Compound	Space group	Case	Theory	Remark	Result	measured
TaNbC	P3m1	neutral C vacancy, 27-atom cell	GGA-PBE	-	mean outward relaxation of the nearest neighbours around the defect 0.046 Å; maximum change in position of a host atom 0.051 Å	-
PtGe4(1 0 0) slab	P4/nbm, #125	12.0 Å thick film	GGA-PBEsol	-	γ_surf 0.99 J m-2	-
anti-CdCl2-type cesium oxide(11-20) slab	-	10.3 Å thick film	r²SCAN	-	ionization potential 2.17 eV	-
wurtzite cadmium telluride(10-10) slab	-	4.0 Å thick film	PW91	doubtful: it includes the strain energy of another functional's geometry	γ_surf 0.23 J m-2	-
In4Se3S	Cm, #8	-	PET-OMAD-S+D3(BJ) (machine-learned potential)	-	K0 35 GPa	-
Ag3Cl2Br(1 0 0) slab	Immm, #71	4.0 Å thick film	GGA-PBE	-	mean nearest-neighbour distance 2.507 Å; height difference between the highest and lowest nuclei in the film 4.917 Å; minimum atomic pair distance r_min 2.489 Å	-
Pt2PbO4	P-1, #2	Sn replacing Pt (site 3 of 4), 1-in-8 replacement	GGA-PBE	-	mean density of states in a window of roughly ±0.4 eV centred on EF 0.213 states/eV per atom	-
zinc-blende indium antimonide(1 1 0) slab	-	4.7 Å thick film	GGA-PBE	-	ionization potential 4.80 eV	ionisation energy = 4.77 eV (single crystal, (110) face, 300 K, p-type, 5e14 cm-3, photoelectric emission)
TaW2ZrSe8	Pmm2, #25	-	PBE+D3(BJ)	-	mean density of states in a window of roughly ±0.4 eV centred on EF 0.500 states/eV per atom	-
ZrSnSiGeO8	Pmmm, #47	-	r²SCAN	-	heat of formation -2.40 eV atom⁻¹	-
Fe2B	I4/mcm	-	GGA-PBEsol	-	mean density of states in a window of roughly ±0.2 eV centred on EF 0.832 states/eV per atom; spin polarization around the Fermi energy -10.07 %; maximum local spin moment 1.655 μB	ordered moment = 1.9 μB (tetragonal CuAl2-type, for Fe)
MgFeF4	Cmmm	-	HSEsol	-	maximum local spin moment 3.754 μB	-
scandium aluminate perovskite(0 0 1) slab	Pnma, #62	7.5 Å thick film	MS2	-	ionization potential 6.59 eV	-
CuCrS2	R3m	Ni substituting for Cr, 1 in 7	GGA-PBEsol	doubtful	calculated energy gap between occupied and unoccupied states 0.000 eV	-
Ga5AlP3Sb3	P3m1	neutral Ga vacancy (site 4 of 5), 36-atom cell	GGA-PBE	-	mean outward relaxation of the nearest neighbours around the defect 0.054 Å; maximum change in position of a host atom 0.133 Å	-
olivine-type magnesium thioaluminate	-	-	GGA-PBE	doubtful: it includes the strain energy of another functional's geometry	heat of formation -1.23 eV atom⁻¹	-
Mo3S5Se	Cm, #8	-	LDA	-	V/N 17.3 A^3/atom	-
AlCl3	-	neutral Cl vacancy in a sheet, 32-atom cell, Al-rich	r²SCAN	-	ΔEf 1.83 eV	-
Co2Ni2Cu	Immm, #71	-	MACE-MPA-0 (machine-learned potential)	-	K0 188 GPa	-
alpha-silicon nitride	-	Sb replacing Si (site 2 of 2), 1-in-12 replacement	PBE+D3	doubtful: it includes the strain energy of another functional's geometry	ΔE_sub 7.17 eV	-
R8 Ge	R-3	(11-20) surface, 17.3 Å film, hydrogen-capped	GGA-PBEsol	-	z_max − z_min of the non-H nuclei in the slab 16.70 Å; shortest distance between non-H atoms 2.408 Å	-
boron thiophosphate	I-4, #82	-	MACE-MPA-0 (machine-learned potential)	-	K0 35 GPa	-
NiAl	R-3m	Mn substituting for Ni, 1 in 16	r²SCAN	-	ΔE_sub 0.46 eV	-
tantalum arsenide(1 1 0) slab	I4_1md, #109	4.9 Å thick film	r²SCAN	-	mean nearest-neighbour distance 2.585 Å; height difference between the highest and lowest nuclei in the film 4.029 Å; minimum atomic pair distance r_min 2.552 Å	-
FePdNi(0 1 0) slab	Imm2, #44	8.8 Å thick film	BLYP	-	net magnetic moment μ 1.31 μB per atom	-
ferroelectric lithium niobate	-	-	GGA-PBEsol	-	εs 38.5	static permittivity = 28 (single crystal, along polar axis)
Pb2MoWO8	I-4, #82	-	GGA-PBE	-	calculated Eg 2.66 eV	-
SiH	P-3m1, #164	isolated sheet, 2 layers thick	r2SCAN+D3(BJ)	-	energy of cleavage 0.17 J m-2	-
WMo2	P-3m1, #164	Nb replacing W, +1.2% biaxial strain in the (0001) plane (cubic {111}), 11.1% Nb substitution	vdW-DF-cx	-	mean density of states in a window of roughly ±0.4 eV centred on EF 0.600 states/eV per atom	-
Co3Pd	Pm-3m	-	rSCAN	-	V/N 12.0 A^3/atom	-
Mg4ZnO5	C2/m, #12	neutral O vacancy defect (next to 6 Mg), 30-atom supercell	HSE06@PBE	-	calculated largest Eg near the Fermi energy 3.065 eV; calculated energy gap between occupied and unoccupied states 3.065 eV	-
Pb2CuTeO6	I4/m, #87	-	r2SCAN+rVV10	-	maximum local spin moment 0.685 μB	-